{"compound": "InAlSb2", "space_group": "#122", "system": "start: r²SCAN", "method": "GW (G0W0@r2SCAN)", "calculated bandgap [eV]": 1.42}
{"compound": "Ba2MnTeO6", "space_group": "#225", "measured": "volume 13.91 Å³/atom (diffraction)", "method": "DFT (PBE)", "cell volume per atom [Å3/atom]": 14.1}
{"compound": "Co3O4", "space_group": "Pmma", "measured": "Co3O4 (spinel, Fd-3m): ordered moment 3.26 μB (for Co, 4.2 K, Co2+ on tetrahedral A sites)", "method": "DFT (r2SCAN)", "largest atomic magnetic moment [μ_B]": 2.46, "μ_0M_s [T]": 0.00, "energy by which FM order is favored over the best competing order [meV per magnetic atom]": -20}
{"compound": "BiHgO2I", "space_group": "#15", "method": "r2SCAN+D4", "cell volume per atom [Å3/atom]": 23.1}
{"compound": "FeVMoO7", "space_group": "#146", "method": "PBE+U", "E_f [eV per atom]": -2.05}
{"compound": "CdSc2S4 thiospinel", "method": "an optimally tuned hybrid (PBE-based)", "SR exact-exchange weight from optimal tuning [%]": 30.9, "WF spread Ω for the orbital used to tune the hybrid [Å²]": 2.19}
{"compound": "V2TeI2", "space_group": "#164", "method": "r2SCAN+rVV10", "E_f [eV per atom]": -0.71}
{"compound": "Cs2CuMnF6", "space_group": "#139", "method": "r2SCAN+U", "remark": "the magnetic order is undecided", "magnetic moment per atom [μ_B/atom]": 0.40}
{"compound": "LuMoCS", "space_group": "#186", "method": "DFT (PBE)", "compression modulus [GPa]": 161}
{"compound": "CaCdB2O5", "space_group": "Pc", "system": "gap: HSE06, wavelength: 589, thickness: 500", "method": "DFT (r2SCAN)", "calculated Kane parameter E_p for the transition across the lowest direct bandgap [eV]": 0.17}
{"compound": "BeGaAsTe", "space_group": "#113", "method": "DFT (r2SCAN)", "calculated bandgap [eV]": 1.56}
{"compound": "NiRuSb6", "space_group": "#12", "method": "DFT (r2SCAN)", "magnetic moment per atom [μ_B/atom]": 0.00}
{"compound": "CsCuSe4", "space_group": "#4", "method": "DFT (r2SCAN)", "cell volume per atom [Å3/atom]": 37.4}
{"compound": "KCoO2", "space_group": "Cmcm", "measured": "KCoO2 (tetragonal, P4/nmm): density 3.65 g/cm³ (powder, directly measured, not X-ray density)", "method": "r2SCAN+rVV10", "volumetric mass density [g/cc]": 3.24, "cohesive energy (E_coh) [eV per atom]": 4.37}
{"compound": "OsOF3", "space_group": "#39", "method": "DFT (r2SCAN)", "volumetric mass density [g/cc]": 6.75, "energy above the lowest-energy combination of other phases [meV per atom]": 20, "cohesive energy (E_coh) [eV per atom]": 4.45}
{"compound": "LuTiVB6", "space_group": "P-6m2", "method": "DFT (r2SCAN)", "compression modulus [GPa]": 236}